Calculated properties

Calculations on rock-salt RaSe with DFT-PBEsol yield a calculated E_g of 2.1 eV.

With DFT (r2SCAN), we obtain for AsMnSe4 in P-1 a mean density of states in a window of roughly ±0.4 eV centred on E_F of 0.307 states/eV per atom, a spin polarisation near the Fermi level of 11.86 % and a maximum site-projected spin moment of 3.156 Bohr magnetons.

Calculations on Ga5InIr4Pd2 in I4/mmm with PET-OMAD-S (machine-learned potential) yield a V/N of 14 Å3/atom.

With DFT-PBEsol, we obtain for AuBaSn in P-6m2 a Debye temperature from elastic constants of 161.4 K.

Calculations on Li2Ni4As3P in Amm2 with DFT (r2SCAN) yield a ΔE_f of -0.5 eV/atom.

With DFT (r2SCAN), we obtain for Al2As5Ga2In in Cm (-2.4% (010) biaxial strain) a V/N of 23 Å3/atom.

With HISS, we obtain for InTi3 in I4/mmm a calculated E_g of 0.0 eV.

With DFT-PBEsol, we obtain for As2Nb in C2/m (-3% (100) biaxial strain) (remark: without LO-TO splitting) an ω_max(Γ) of 308 cm⁻¹. When unstrained As2Nb (monoclinic, C2/m) is measured, the highest zone-centre phonon is 300 cm⁻¹ (single crystal, 10 K, polarized Raman scattering).

With HISS, we obtain for Cu3Au-type InPt3 (+0.8% (111) biaxial strain) a lowest q = 0 optical phonon frequency ν_opt (minus sign if imaginary) of 106.8 cm⁻¹.

Calculations on BiInTe2 in R3m with DFT-PBEsol yield a lowest q = 0 optical phonon frequency ν_opt (minus sign if imaginary) of 48.44 cm⁻¹.

With hybrid DFT (HSE06), we obtain for Ca2LiRh3 in R-3m a mean density of states in a window of roughly ±0.2 eV centred on E_F of 0.261 states/eV per atom, a spin polarisation near the Fermi level of -10.78 %, a G_VRH of 36.58 GPa, a polycrystalline Young's modulus (Hill) of 96.24 GPa, a C11 of 183.5 GPa and a C12 of 86.51 GPa.

With DFT (r2SCAN), we obtain for Al2TiV in I4/mmm (remark: without LO-TO splitting) an ω_max(Γ) of 340 cm⁻¹.

Calculations on double perovskite Br6Cs2NaY with HSE06@PBE yield a calculated E_g of 5.6 eV.

With PBEsol+D3(BJ), we obtain for CuLaTe in P4/nmm (constrained to the LaAuTe lattice) a mean density of states in a window of roughly ±0.2 eV centred on E_F of 0.189 states/eV per atom.

With DFT-PBEsol, we obtain for CdHg2SeTe2 in Cmc21 a ΔE_f of -0.3 eV/atom.

Calculations on B3N2P in I-4m2 with GAM yield a CBM effective mass of 0.48 m₀.

With HISS, we obtain for NSc2TiZn in P4/mmm a calculated E_g of 0.0 eV.

With DFT (r2SCAN), we obtain for V3Mo5 in P4/mmm (at 4 GPa) a relative change in volume ΔV/V_0 of -1.566 %.

Calculations on Al2CO in I-42d with PET-OMAD-S (machine-learned potential) yield a V/N of 11 Å3/atom.

Calculations on Cu2HfSi2 in I4/mmm with DFT (r2SCAN) yield a phonon contribution to the basal-plane electrical resistivity at room temperature of 24.12 μΩ-cm, a 300 K lattice-scattering resistivity along c of 33.20 μΩ-cm, a dimensionless electron–phonon coupling λ_el-ph of 0.291 and an electron MFP at room temperature of 13.03 nm.

With PET-MAD-S 1.6 (machine-learned potential), we obtain for Ag2GaInSe4 in I-4 a V/N of 26 Å3/atom.

Calculations on GeIBr2 in C2/m with r2SCAN+rVV10 yield a V/N of 37 Å3/atom.

Calculations on CdMgS2 in R3m ([0001] axis strained uniaxially by +0.5%) with DFT (r2SCAN) yield an a-axis length of 4.074 Å, a lattice parameter c of 20.07 Å, a volumetric mass density of 3.469 g cm⁻³, a nearest-neighbor distance averaged over all atoms of 2.474 Å, a minimum first-shell distance around Mg of 2.446 Å and a longest Mg bond length in the first coordination shell of 2.470 Å.

With hybrid DFT (HSE06), we obtain for CaLaMg4 in Immm a ΔE_f of -0.1 eV/atom.